First-principles data

At the DFT (PBEsol) level, BiAlO3 in P4mm, No. 99 (at 5 GPa) shows a lowest ω_opt(Γ) (< 0 if imaginary) of -74.54 cm⁻¹.

According to BEEF-vdW, CuZnHgBS4 in I-4, No. 82 has a hole effective mass m_h* harmonically averaged over directions of 0.680 m₀ and a maximum zone-centre vibrational frequency of the computational cell of 602.7 cm⁻¹.

According to r2SCAN+rVV10, FrRhF6 in R-3, No. 148 has a magnetic moment of 0.25 μ_B/atom.

According to DFT (r2SCAN), LaCuP in P63/mmc, No. 194 has a cell volume per atom of 20.0 Å³/atom.

At the DFT (LDA) level, PtNi2Al in I-4m2 shows an electronic density of states near the Fermi level (within about 0.2 eV) of 1.234 states/eV per atom, an average Fermi velocity of 2.106 10⁵ m/s and a largest local magnetic moment (spin contribution) of 0.000 μ_B.

According to DFT (LDA), HfTi2Fe in Immm, No. 71 has an electronic density of states near the Fermi level (within about 0.2 eV) of 1.084 states/eV per atom and an average Fermi velocity of 2.319 10⁵ m/s.

At the DFT (PBEsol) level, ordered HfSi0.5Ge0.5 in Pmn21, No. 31 shows a cell volume per atom of 17.2 Å³/atom.

According to HSEsol, NaYIn2I6 in R3, No. 146 has a computed direct band gap of 3.515 eV.

According to optB88-vdW, ordered Cd0.8Zn0.2Se in I-4m2, No. 119 has an E_form of -0.61 eV per atom.

According to DFT (r2SCAN), Cs2KLa3Se6 in C2/m, No. 12 has a mass density of 4.667 g/cm³, a nearest-neighbor distance averaged over all atoms of 3.165 Å, a cell length a of 7.758 Å, a lattice constant b of 13.43 Å, a unit cell dimension c of 8.562 Å and a lattice angle β of the conventional cell of 107.6 deg.

According to r2SCAN+D3(BJ)-ATM, NaPdPS4 in I4/mcm, No. 140 has a cell volume per atom of 23.0 Å³/atom. As measured, it has a volume of 23.33 Å³/atom (diffraction).

At the DFT (PBEsol) level, AgCuIn2S4 in I-4, No. 82 (remark: without LO-TO splitting) shows a highest-frequency Γ mode without LO–TO splitting of 315 cm⁻¹.

According to PET-MAD-S 1.6 (machine-learned potential), InAl5P4As2 in P3m1, No. 156 has an E_form of -0.62 eV per atom.

According to DFT (r2SCAN), Hf2TiSiC4 in P3m1, No. 156 has a cell volume per atom of 13.8 Å³/atom.

At the DD-RSH-CAM level, chalcopyrite MgSiAs2 in I-42d, No. 122 (+3.6% [001]/[100] shear strain) shows a computed direct band gap of 1.790 eV. In the lab, unstrained MgSiAs2 (I-42d) shows an optical gap of 1.83 eV (at an unstated temperature).

At the DFT (PBEsol) level, TaWRu6 in P4/mmm, No. 123 shows a computed bandgap energy of 0.00 eV.